Simulation summary

| Formula | Space group | Case | Theory | Remark | Calculated band gap [eV] | measured |
|---|---|---|---|---|---|---|
| Ag1 Au1 C2 N2 S2 | Pmn21 | - | HSE06 | - | 2.54 | - |
| CdZnO2 | I-42d | - | r²SCAN0+SOC | - | 2.39 | - |
| Co1 La2 Ni1 O6 | R-3 | shear strain of +2.4% between the [11-20] and [1-100] directions | HISS | doubtful: the k-points may have missed a band edge, or a crossing of bands | 2.40 | - |
| Al1 As1 In2 P2 | Cm | pressure: 1 GPa | DD-RSH-CAM | - | 1.75 | - |
| Al4 As4 Ga1 P1 | Imm2 | pressure: 6 GPa | rMS-RPBEl | - | 1.59 | - |
| Fe3 Si2 Ti1 | P-3m1 | - | HSE06 | - | 1.54 | - |
| Au4 Ga2 La5 Y1 | I4mm | - | PBEsol | - | 0.00 | - |
| B1 Co2 La1 Sn2 | P4/mmm | using the LaCo2Ga2B cell parameters | HSE06 | - | 0.00 | - |
| Ga2 Ru1 | P4/mmm | - | HSE06 | - | 0.00 | Ga2 Ru1 (Fddd): optical gap = 0.85 eV (298 K) |
| ordered Mg0.25Zn0.75S | P-43m | - | evGW0@PBEsol | - | 3.73 | Mg0.25Zn0.75S (alloy, P63mc): band gap = 3.95 eV (film, 300 K, optical transmission) |
| Ag1 Br2 Rb1 | R-3m | using the RbKBr2 cell parameters | GW (G₀W₀@r²SCAN) | - | 4.18 | - |
| Ti2CuAg3 | P-6m2 | - | HSE06 | - | 0.00 | - |